[SevenNet-l3i5 (machine-learned potential)] trigonal ordered CuIn0.25Ga0.75O2 (#164): volume = 12.1 Å³/atom
[DFT-LDA] zinc-blende gallium antimonide (#216), +1.5% uniaxial strain along [110]: volume = 28.0 Å³/atom
[SevenNet-l3i5 (machine-learned potential)] hexagonal boron phosphide (#194) (remark: doubtful: it relaxed to a cell whose proportions differ from the given one's by over 8%): volume = 10.4 Å³/atom; vs expt.: BP (F-43m): volume = 11.77 Å³/atom (diffraction)
[rSCAN] cubic NbVK2O6 (#225): volume = 11.9 Å³/atom
[revPBE+D3(BJ)] cubic Al4PN3 (#215): volume = 12.3 Å³/atom
[vdW-DF] trigonal ordered Si0.5Ge2.5C (#156): volume = 18.9 Å³/atom
[GGA-PBEsol] tetragonal ordered Ba0.5Sr0.5Hf0.5Zr0.5O3 (#131): volume = 14.2 Å³/atom
[PET-OMat-S (machine-learned potential)] tetragonal VHfO4 (#119), -2% biaxial strain in the (001) plane: volume = 12.6 Å³/atom
[GGA-PBE] orthorhombic VTiGe4 (#22): volume = 15.5 Å³/atom
[SevenNet-0 (machine-learned potential)] rhombohedral SnZrPb2O6 (#160): volume = 14.7 Å³/atom
[GGA-PBEsol] TiTaRuAl (Pmmm): volume = 15.1 Å³/atom
[r2SCAN+rVV10] alpha-germanium monoselenide (#62), +1.5% uniaxial strain along [001]: volume = 23.9 Å³/atom; vs expt.: unstrained GeSe (Pnma): volume = 22.57 Å³/atom (diffraction)
[DFT-LDA] hexagonal diamond Si (P63/mmc), +1.6% uniaxial strain along [0001]: volume = 19.9 Å³/atom; vs expt.: unstrained Si (Fd-3m): volume = 20.02 Å³/atom (300 K, diffraction)
[GGA-PBEsol] awaruite (Ni3Fe), -1% biaxial strain in the (001) plane: volume = 10.5 Å³/atom; vs expt.: unstrained Ni3Fe (Pm-3m): volume = 11.14 Å³/atom (diffraction)
[GGA-PBEsol] tetragonal Al5Ni (#123): volume = 14.7 Å³/atom
[r2SCAN meta-GGA] A7 antimony: volume = 31.6 Å³/atom; vs expt.: volume = 29.99 Å³/atom (78 K, diffraction)
[MACE-MPA-0 (machine-learned potential)] rhombohedral calcium metaniobate (#146): volume = 13.7 Å³/atom; vs expt.: CaNb2O6 (Pbcn): volume = 12.41 Å³/atom (diffraction)
[MACE-MPA-0 (machine-learned potential)] tetragonal copper gallium selenide (#123): volume = 19.0 Å³/atom; vs expt.: CuGaSe2 (I-42d): volume = 21.76 Å³/atom (293 K, diffraction)
[optB88-vdW] hexagonal SnNbS4 (#187): volume = 21.3 Å³/atom
[PET-OMat-S (machine-learned potential)] tetragonal Ti2HfSi2 (#139), +2.4% biaxial strain in the (110) plane: volume = 17.0 Å³/atom
[GGA-PBEsol] cubic BiLiCs2Br6 (#225): volume = 33.8 Å³/atom
[GGA-PBEsol] rhombohedral rubidium hexafluoroarsenate (#148): volume = 15.4 Å³/atom
[GGA-PBE] Li4Sc5Cr2 (Pbam): volume = 20.5 Å³/atom
[PET-OMat-S (machine-learned potential)] tetragonal Fe2CeDySi2 (#99), +1% biaxial strain in the (001) plane: volume = 18.0 Å³/atom